Calculated properties

When Sc$_2$Zr$_3$S$_7$ (P$\bar{1}$) is calculated with DFT-r2SCAN, the volume per atom is 20.1 Å³/atom.

When ThNi$_5$H (P3m1) is calculated with DFT-r2SCAN, the volume per atom is 12.3 Å³/atom.

We ran DFT-r2SCAN on Li$_3$IrH$_2$ (P$\bar{3}$m1) and found that its volume per atom is 9.4 Å³/atom.

We ran DFT-r2SCAN on KH3Se2 (Cm) and found that its volume per atom is 23.4 Å³/atom.

When Li$_2$SrNF (Cmcm) is calculated with r²SCAN+rVV10, the volume per atom is 14.7 Å³/atom.

We ran r²SCAN+rVV10 on Ba2YTaO6 (Fm-3m) and found that its volume per atom is 15.0 Å³/atom.

We ran DFT-r2SCAN on BeZr$_3$N$_4$ (R3m) and found that its volume per atom is 11.4 Å³/atom.

We ran r²SCAN+rVV10 on copper disulfide (CuS$_2$) (R$\bar{3}$m) and found that its volume per atom is 16.9 Å³/atom. In the lab, CuS2 (P21) shows a volume of 15.50 Å³/atom (293 K, diffraction).

We ran DFT-r2SCAN on LaAl (Pm-3m) and found that its volume per atom is 27.7 Å³/atom.

When NaAlTe2 (I-42d) is calculated with DFT-r2SCAN, the volume per atom is 33.9 Å³/atom.

We ran DFT-r2SCAN on Ca3La2YO3(BO3)3 (C2) and found that its volume per atom is 13.2 Å³/atom.

We ran r²SCAN+rVV10 on Gd$_2$SnO$_2$Br$_4$ (P$\bar{3}$m1) and found that its volume per atom is 25.0 Å³/atom.